- Au3Bi2Sn (Fmmm): r²SCAN density of states within about 0.4 eV of the Fermi energy 0.437 states/eV per atom, max. Γ phonon freq. (computed cell) 120.4 cm⁻¹
- Ga7NP3Sb3 (R3m), on the lattice of Ga7NP3As3: GGA-PBEsol density of states within about 0.4 eV of the Fermi energy 0.149 states/eV per atom
- Ge2Zr (P2_1/m): GGA-PBEsol density of states within about 0.4 eV of the Fermi energy 0.295 states/eV per atom, max. Γ phonon freq. (computed cell) 258.1 cm⁻¹
- ordered Cu5Sn0.5Ge0.5 (C2/m), at 3 GPa: SG4 density of states within about 0.4 eV of the Fermi energy 0.287 states/eV per atom
- CoS2Ti (P-31m): r²SCAN+rVV10 density of states within about 0.4 eV of the Fermi energy 0.418 states/eV per atom, spin polarization ratio near the Fermi energy 83.36 %, largest on-site spin moment 1.940 μB
- FeAl (Pm-3m): optB86b-vdW (remark: doubtful: the cell isn't fully relaxed) density of states within about 0.4 eV of the Fermi energy 1.190 states/eV per atom, spin polarization ratio near the Fermi energy -57.23 %, largest on-site spin moment 0.689 μB [experimental value: ordered moment = 0 μB (for Fe)]
- HfAlB4 (P6/mmm), 2 + 2 superlattice: DFT-LDA density of states within about 0.4 eV of the Fermi energy 0.168 states/eV per atom
- FeIr4 (I4/m): r²SCAN+SOC (remark: not the ground state) density of states within about 0.4 eV of the Fermi energy 0.809 states/eV per atom, largest on-site spin moment 3.185 μB, largest absolute orbital contribution to an atom's magnetic moment 0.092 μB
- Ga2SbSe2Te2 (Cm): MVS density of states within about 0.4 eV of the Fermi energy 0.421 states/eV per atom
- Nb2Ru2TaV3 (Fmmm): r²SCAN density of states within about 0.4 eV of the Fermi energy 0.623 states/eV per atom, max. Γ phonon freq. (computed cell) 295.6 cm⁻¹, enthalpy of mixing ΔH_mix from the P4/mmm end members Ta2NbRu and V2NbRu 33.65 meV/atom
- FeGaRh2 (P4/mmm): r²SCAN+rVV10 density of states within about 0.4 eV of the Fermi energy 0.522 states/eV per atom, spin polarization ratio near the Fermi energy -51.52 %, largest on-site spin moment 3.369 μB
- Al3AsN2 (P3m1): GGA-PBEsol density of states within about 0.4 eV of the Fermi energy 0.164 states/eV per atom
- In3Lu6N2P (C2/m): vdW-DF2 density of states within about 0.4 eV of the Fermi energy 0.413 states/eV per atom
- Bi2CaZn2 (C2/m): optB86b-vdW density of states within about 0.4 eV of the Fermi energy 0.098 states/eV per atom
- La2Rh4NiPdB2 (I4/mmm): LAK density of states within about 0.4 eV of the Fermi energy 0.212 states/eV per atom
- AgMg2Si4Sr2Zn3 (Cm): HISS density of states within about 0.4 eV of the Fermi energy 0.188 states/eV per atom